Calculated properties

rocksalt rubidium chloride in Fm-3m, cubic, P = 6 GPa by LDA => cell volume per atom 27.2 Å³ per atom; vs lab value: RbCl (Fm-3m) at ambient pressure: volume 35.63 Å³/atom (diffraction)
HfTiB2 in Pmc21, orthorhombic, -4.5% (001) biaxial strain by PET-OMat-S (machine-learned potential) => strain energy 75.20 meV per atom, mean in-plane stress σ∥ (positive = tensile) -24.25 GPa
titanium monosilicide in Cmmm, orthorhombic, +3% (010) biaxial strain by PET-OMat-S (machine-learned potential) => cell volume per atom 14.7 Å³ per atom
YCd3 in Fm-3m, at 1 GPa by GGA-PBEsol => cell volume per atom 21.6 Å³ per atom; vs lab value: YCd3 (Fm-3m) at ambient pressure: volume 25.45 Å³/atom (diffraction)
zincblende hafnium monocarbide in F-43m, cubic, P = 12 GPa by GGA-PBEsol => cell volume per atom 14.6 Å³ per atom
Cd2Mg2ZnTe5 in R3m by mBJ => theoretical bandgap 2.09 eV
BaSr2MgGe2O8 in P-3m1, -3% biaxial strain in the (0001) plane by GGA-PBE (remark: doubtful) => direction-averaged hole mass mh (harmonic mean) 1.481 m_0, strain energy 16.69 meV per atom
MgCr2F10 in C2, monoclinic by PBE+U => a 8.507 angstrom, lattice parameter b 6.135 angstrom, unit-cell parameter c 7.520 angstrom, angle β between the conventional lattice vectors a and c 116.1 °
TiW3Co8 in P-4m2, tetragonal by r²SCAN => electronic DOS in a window of about ±0.4 eV centered on the Fermi energy 1.116 states/eV per atom, spin polarization near the Fermi level -23.68 %, largest local spin magnetic moment μ_spin 1.512 Bohr magnetons
rock-salt TiC in Fm-3m by GGA-PBEsol (remark: without LO-TO splitting) => highest phonon wavenumber at q = 0 (without LO–TO splitting) 543 cm-1
ZrWO5 in C2, monoclinic, Amm2 ordering by GGA-PBE => cell volume per atom 14.6 Å³ per atom
Mo3Mn3Pt2 in P-6m2 by GGA-PBEsol => a 5.437 angstrom, unit-cell parameter c 4.223 angstrom, D_calc 12.94 g/cm^3, avg. NN distance rNN 2.567 angstrom
Ag2ZnSiSe4 in P-3m1 by PBE+D3(BJ) => cell volume per atom 22.3 Å³ per atom
LiAgTa2O6 in R3, rhombohedral by GGA-PBE => E_form -2.41 eV/atom
titanium orthosilicate in Cmmm, orthorhombic by PBE+U => polycrystalline transverse sound velocity 5.880 km/s, elastic-constant Debye temperature TD 919.7 K
GeC3O8 in C2, monoclinic by HSE => theoretical bandgap 6.52 eV
Mg2Zn3S4Se in R3m, rhombohedral, uniaxial strain ∥ [11-20]: +3% by GGA-PBEsol => conduction-band effective mass 0.17 m_0
CrAsS4, free-standing 2D crystal, in-plane strain: +1.5%, biaxial by SCAN (remark: not the ground state) => magnetic moment per atom 0.50 μB/atom
rocksalt zirconium monocarbide by GGA-PBEsol => bulk modulus B 238 GPa; vs lab value: bulk modulus 227.9 GPa (NaCl type)
HfGeO4 in Cmmm by SevenNet-0 (machine-learned potential) => E_form -2.56 eV/atom
VReS4 in P-3m1, trigonal, +1.5% (0001) biaxial strain by PBE+D3(BJ) => strain along the (0001) plane normal -0.726 %
InGaPSb in P3m1, +4.5% shear strain between [1-100] and [11-20] by GGA-PBEsol => electronic DOS in a window of about ±0.2 eV centered on the Fermi energy 0.185 states/eV per atom, Fermi-surface average of vF 3.568 10⁵ m/s, strain energy 3.031 meV per atom, tangential stress 0.818 GPa
In3GaN4 in Cm, +2.4% biaxial strain in the (100) plane by SevenNet-l3i5+D3(BJ) (machine-learned potential) => cell volume per atom 15.1 Å³ per atom
Zr2Rh4AlSb in R-3m, rhombohedral by rVV10 => cell volume per atom 17.2 Å³ per atom
MgPtAs2 in R3m, rhombohedral by PW91 => electronic DOS in a window of about ±0.2 eV centered on the Fermi energy 0.605 states/eV per atom, Fermi-surface average of vF 4.332 10⁵ m/s
Sn2HfRuO6 in P4/mmm, tetragonal, P = 4 GPa by GGA-PBEsol => volumetric strain -2.008 %
Pb2ZrGeN4 in Cm, monoclinic, P = 10 GPa by GGA-PBE => theoretical bandgap 1.57 eV
BVO4 in I-4, tetragonal, uniaxial strain ∥ [110]: +0.8% by r²SCAN => theoretical bandgap 3.22 eV
La2PtZnGe2 in P-6m2 by PET-OMAD-S (machine-learned potential) => shear modulus (VRH average) 40.60 GPa, E_VRH 104.3 GPa, elastic constant C11 167.9 GPa, elastic constant C12 73.79 GPa, elastic constant C13 50.55 GPa, elastic constant C33 88.84 GPa
YScCo2Ga10 in Pmmm, orthorhombic by PET-OMat-S (machine-learned potential) (remark: without LO-TO splitting) => highest phonon wavenumber at q = 0 (without LO–TO splitting) 258 cm-1
ScIn3N4 in P3m1, trigonal, +1.6% (0001) biaxial strain by GGA-PBE => cell volume per atom 16.0 Å³ per atom
AgCuIn4 in I422, tetragonal, uniaxial strain ∥ [001]: +2% by GGA-PBEsol (remark: doubtful) => strain energy 1.057 meV per atom